According to PBEsol+D3, I4Br3F (Imm2) (remark: doubtful: it relaxed to a cell whose proportions differ from the given one's by over 8%) has a volume of 30 Å^3/atom. At the TM level, V2In (I4/mmm) (+3% uniaxial strain along [001]) shows a volume of 16 Å^3/atom. At the PET-MAD-S 1.6 (machine-learned potential) level, Ta2O5 (tantalum(V) oxide) (Pmmn) (-1% uniaxial strain along [001]) shows a volume of 14 Å^3/atom. When unstrained Ta2O5 (Pmmm) is measured, the volume is 12.73 Å³/atom (diffraction). According to DFT-HSE06, LiHg2BSe4 (I-4) (+3% biaxial strain in the (001) plane) has a volume of 23 Å^3/atom. At the OFR2 level, Ti2VMoN4 (P-6m2) shows a volume of 9 Å^3/atom. According to Stillinger-Weber (force field), Cd5HgZn2S8 (P3m1) has a volume of 23 Å^3/atom. At the SCC-DFTB (tight binding) level, hexagonal diamond Si (P63/mmc) (-0.75% biaxial strain in the (0001) plane) shows a volume of 20 Å^3/atom. Experimentally, unstrained Si (Fd-3m) has a volume of 20.02 Å³/atom (diffraction). At the DFT-HSE06 level, ScIrCo4 (F-43m) shows a volume of 13 Å^3/atom. According to PBEsol+D3(BJ), Sn2PbSi (P-6m2) has a volume of 31 Å^3/atom. At the HSE12s level, SrCu2O3 (Pmmn) (-1.5% uniaxial strain along [001]) shows a volume of 13 Å^3/atom. At the DFT-r2SCAN level, TiPb (Cmcm) shows a volume of 22 Å^3/atom. According to DFT-PBEsol, InAl2As3 (P3m1) has a volume of 25 Å^3/atom. According to PET-OMAD-S (machine-learned potential), MgIr2In (Fm-3m) has a volume of 16 Å^3/atom. According to DFT-r2SCAN, Cu3TaS2Te2 (Cmm2) has a volume of 24 Å^3/atom. At the TM level, cubic perovskite SrFeO3 (Pm-3m) (+3% uniaxial strain along [001]) shows a volume of 11 Å^3/atom. According to DFT-r2SCAN, CuZnSn2Sb4 (I-4) (at 4.5 GPa) has a volume of 28 Å^3/atom.